Crystal, Symmetry, System, measured, Method, Remark, Atomic volume [Å³ per atom]
MgZn2O3, "Cm, no. 8", -, -, rigid-ion Morse (force field), -, 11.8
ordered PdGe0.5Si0.5, "P21, no. 4", "(001) biaxial strain, ε = -1.6%", -, PET-OMAD-S (machine-learned potential), doubtful: it relaxed to a cell whose proportions differ from the given one's by over 8%, 14.7
bronze-phase TiO2, -, -, TiO2 (P42/mnm): volume = 10.38 Å³/atom (diffraction), GFN1-xTB (tight binding), -, 10.6
zinc-blende CdO, -, -, CdO (Fm-3m): volume = 12.94 Å³/atom (diffraction), PBEsol+U, -, 16.3
YbAu2In, "Fm-3m, no. 225", -, volume = 20.18 Å³/atom (diffraction), CHGNet 0.3.0 (machine-learned potential), -, 21.4
AgNaBeF4, P63, -, -, SevenNet-0 (machine-learned potential), -, 14.3
LaLuO3, C2/m, +1% uniaxial strain along [100], -, GGA-PBEsol, -, 14.4
IrBC, P63mc, -, -, GGA-PBE, doubtful, 12.8
ordered Cs0.75Rb0.25Cl, "Cmmm, no. 65", "(001) biaxial strain, ε = -1%", -, GGA-PBE, -, 35.3
Mg2Cd4S3Se3, P3m1, -, -, PET-MAD-S 1.6 (machine-learned potential), -, 26.2
rock-salt GeS, -, -, GeS (Pnma): volume = 20.48 Å³/atom (diffraction), r²SCAN, -, 19.6
Ba2LaTaO6, C2/m, -1% biaxial strain in the (001) plane, -, PW91, -, 16.4
WMoSe4, P-6m2, -1% biaxial strain in the (0001) plane, -, PBE+D3(BJ), -, 19.5
ThPb, "R-3m, no. 166", -, ThPb (I41/amd): volume = 29.15 Å³/atom (diffraction), GGA-PBEsol, -, 29.1
Ba4ScSbTa2O12, "P4/mmm, no. 123", "ε_[110] = -1%, uniaxial", -, SevenNet-0 (machine-learned potential), -, 14.9
Na2MgSe2, Ibam, +2.4% uniaxial strain along [001], -, GGA-PBEsol, -, 25.4
ordered InP0.5Sb0.5, "R3m, no. 160", -, -, GGA-PBEsol, -, 29.8
Ca2Mg4AsBi3, "Cm, no. 8", "ε_[001] = -2.4%, uniaxial", -, MACE-MPA-0 (machine-learned potential), -, 28.6
ordered PdGe0.25Si0.75, "R3, no. 146", -, -, GGA-PBEsol, -, 14.4
Rh5B4, "P63/mmc, no. 194", "ε_[11-20] = +2%, uniaxial", unstrained Rh5B4 (P63/mmc): volume = 10.72 Å³/atom (diffraction), GGA-PBEsol, -, 10.7
zinc-blende CuBr, -, -, volume = 23.03 Å³/atom (diffraction), GGA-PBEsol, -, 21.7
Na2AgBiSb2, P-4m2, -, -, PET-MAD-S 1.6 (machine-learned potential), doubtful: it relaxed to a cell whose proportions differ from the given one's by over 8%, 29.6
hexagonal La2O3, "P-3m1, no. 164", "ε_[1-100] = -1.5%, uniaxial", unstrained La2O3 (Ia-3): volume = 18.62 Å³/atom (diffraction), GGA-PBEsol, -, 15.9
LuTaO4, "P-4m2, no. 115", -, LuTaO4 (P2/c): volume = 11.92 Å³/atom (diffraction), MACE-MPA-0 (machine-learned potential), -, 11.2
LuYTi2O6, P4/mmm, -, -, r²SCAN, -, 11.4
vacancy-ordered double perovskite Cs2SnCl6, -, -, volume = 30.77 Å³/atom (diffraction), PET-MAD-S 1.6 (machine-learned potential), -, 31.9
rock-salt VC, Fm-3m, -, volume = 9.14 Å³/atom (diffraction), LDA, -, 8.6
VWO4, I-4m2, -, -, rev-vdW-DF2, -, 10.4
KCdSb, "P63mc, no. 186", -, -, LDA, -, 36.6
CaSc2Si2O8, P-3c1, -, -, rigid-ion Morse (force field), -, 14.7
ordered Sn0.5Ge0.5O2, "Pnc2, no. 30", "(001) biaxial strain, ε = +3%", -, GGA-PBEsol, -, 11.0
Ca5ZnO6, P-6m2, -, -, rigid-ion Morse (force field), -, 16.0